PSi (#166) by r2SCAN+D3(BJ) (remark: without LO-TO splitting) => highest zone-center phonon 563 cm-1 [measured: PSi (Cmc21): highest zone-centre phonon = 554 cm⁻¹ (polarised Raman)]
MgZn2O3 (P3m1) by GGA-PBEsol (remark: without LO-TO splitting) => highest zone-center phonon 582 cm-1
Ti-Ni-Al compound Ti₂NiAl₃ (#166), using the Ti₂PdAl₃ cell parameters by r2SCAN meta-GGA (remark: doubtful: a missing or small moment may come from starting with too little spin, or none; without LO-TO splitting) => highest zone-center phonon 500 cm-1
Cs-Sr-Mg-Bi compound Cs₂SrMgBi₂ (#115) by HSE06 hybrid DFT (remark: without LO-TO splitting) => highest zone-center phonon 178 cm-1
nickel silicide (NiSi₂) (#225), ε_[110] = +3%, uniaxial by r2SCAN meta-GGA (remark: without LO-TO splitting) => highest zone-center phonon 360 cm-1
CaZrF6 (R-3), on the lattice of CaTiF6 by GGA-PBEsol (remark: without LO-TO splitting) => highest zone-center phonon 622 cm-1 [measured: unstrained CaZrF6 (Fm-3m): highest zone-centre phonon = 637 cm⁻¹ (powder, 295 K, micro-Raman)]
GeMgS₄Tl₂ (#121) by PET-MAD-S 1.6 (machine-learned potential) (remark: without LO-TO splitting) => highest zone-center phonon 388 cm-1
iridium boride (Ir₂B₃) (#194) by PET-OMAD-S (machine-learned potential) (remark: without LO-TO splitting) => highest zone-center phonon 660 cm-1
MgCd2Se3 (Cmc21), +2% biaxial strain in the (001) plane, other dimensions held by PET-OMAD-S (machine-learned potential) (remark: without LO-TO splitting) => highest zone-center phonon 255 cm-1
ScInSb2S6 (R3m) by r2SCAN+rVV10 (remark: without LO-TO splitting) => highest zone-center phonon 338 cm-1
indium gallium phosphide (In₅GaP₆) (#156) by r2SCAN meta-GGA (remark: without LO-TO splitting) => highest zone-center phonon 362 cm-1
CN₂NbTa₂ (#6) by PET-OMAD-S (machine-learned potential) (remark: without LO-TO splitting) => highest zone-center phonon 738 cm-1
AlGa₅N₂P₄ (#156), -1.6% biaxial strain parallel to (112̄0) by PET-OMat-S+D3(BJ) (machine-learned potential) (remark: without LO-TO splitting) => highest zone-center phonon 624 cm-1
BaCaO₆RaTe (#216) by PBEsol+D3(BJ) (remark: without LO-TO splitting) => highest zone-center phonon 737 cm-1
CaGa2SiN4 (I-42m) by r2SCAN+D3(BJ) (remark: without LO-TO splitting) => highest zone-center phonon 844 cm-1
Ba-Eu-Na compound BaEu₄Na (#123) by GGA-PBEsol (remark: without LO-TO splitting) => highest zone-center phonon 134 cm-1
BeCdSeTe (#25), +1% biaxial strain parallel to (100) by PET-MAD-S 1.6 (machine-learned potential) (remark: without LO-TO splitting) => highest zone-center phonon 455 cm-1
PtS₂Se₂Sn (#12), ε_[001] = -1.6%, uniaxial by rVV10 (remark: without LO-TO splitting) => highest zone-center phonon 303 cm-1
L12 AgPt₃, +1.6% biaxial strain parallel to (001) by SevenNet-l3i5 (machine-learned potential) (remark: without LO-TO splitting) => highest zone-center phonon 173 cm-1
potassium strontium cadmium sulfide (K₂SrCd₂S₄) (#12) by HSE06 hybrid DFT (remark: without LO-TO splitting) => highest zone-center phonon 298 cm-1
indium gallium phosphide (InGa₂P₃) (#20) by r2SCAN meta-GGA (remark: without LO-TO splitting) => highest zone-center phonon 379 cm-1
half-Heusler GeHfPt (#216), +3.6% strain along the [001] axis, no transverse cell relaxation by optB88-vdW (remark: without LO-TO splitting) => highest zone-center phonon 171 cm-1
lithium lead selenide (Li₂PbSe₃) (#44) by GGA-PBEsol (remark: without LO-TO splitting) => highest zone-center phonon 371 cm-1
BiCaClO₂ (#63) by PET-MAD-S 1.6 (machine-learned potential) (remark: without LO-TO splitting) => highest zone-center phonon 581 cm-1